DFT results

Crystal	Symmetry	Case	experiment	Functional	Remark	Result
Zr$_{4}$HfSe$_{5}$Te$_{5}$	P3m1, trigonal	-	-	SCAN+rVV10	-	computed E$_{g}$ 0.00 eV
In4Al3N2As5	R3m	-	-	DFT (PBEsol)	-	DOS near E$_{F}$ (about ±0.4 eV) 0.108 states/eV per atom
β-tin monoselenide	Cmcm, orthorhombic	uniaxial strain ∥ [001]: +1%	unstrained SnSe (orthorhombic, Pnma): smallest direct gap = 1.2 eV (300 K)	mBJ	-	computed minimum direct energy gap 0.736 eV
rock-salt titanium carbide	Fm$\bar{3}$m, cubic	-	formation enthalpy = -184.1 kJ/mol, or -0.954 eV/atom (298.15 K, oxygen bomb calorimetry)	RPA@r²SCAN	-	formation enthalpy -0.90 eV atom⁻¹
lithium hexafluorogermanate	P321, trigonal	-	-	SCAN	-	computed E$_{g}$ 7.40 eV
Mn$_{4}$WNb	P$\bar{3}$m1, trigonal	+3% (0001) biaxial strain, out-of-plane dimension fixed	-	DFT (PBEsol)	-	E$_{strain}$ 43.37 meV/atom; average in-plane normal stress (+ tensile, − compressive) 17.42 GPa
chromium ditelluride	C2/m, monoclinic	parallel spins	CrTe2 (P-3m1): saturation moment per atom = 0.7 μB (magnetisation)	r2SCAN meta-GGA	-	net magnetic moment μ 0.85 Bohr magnetons per atom
copper zinc germanium sulfide	Ama2, orthorhombic	-1.5% isotropic strain within the (100) plane	unstrained Cu2ZnGeS4 (orthorhombic, Pmn21): density = 4.35 g/cm³	r2SCAN meta-GGA	-	a-axis lattice constant 7.845 Å; b 7.364 Å; lattice constant c 10.31 Å; theoretical density 4.387 g/cc; mean distance to the closest neighbouring atom 2.253 Å; shortest S–neighbor distance in the first coordination shell 2.223 Å
CsLiZnS2	I-4m2	-	-	PBEsol0	-	computed E$_{g}$ 4.48 eV
scheelite-type PWO	-	uniaxial strain ∥ [001]: +0.5%	unstrained PbWO4 (scheelite, I41/a): band gap = 3.9 eV	HSEsol	-	computed minimum direct energy gap 4.562 eV
Cs2Rb2HgSb2	R-3m	-	-	r2SCAN meta-GGA	-	min. optical phonon freq. at Γ (imag. as negative) 19.22 cm⁻¹
AuMgRbTe$_{2}$	I$\bar{4}$m2, tetragonal	-	-	PBEsol+D3(BJ)	doubtful: the cell is unstable against strain in DFT	elastic stiffness c44 10.34 GPa; ν (Hill average) 0.324; polycrystalline longitudinal sound velocity 2.878 km/s; transverse sound velocity v$_{t}$ of the polycrystalline aggregate 1.470 km/s; Debye temperature (elastic) 160.9 K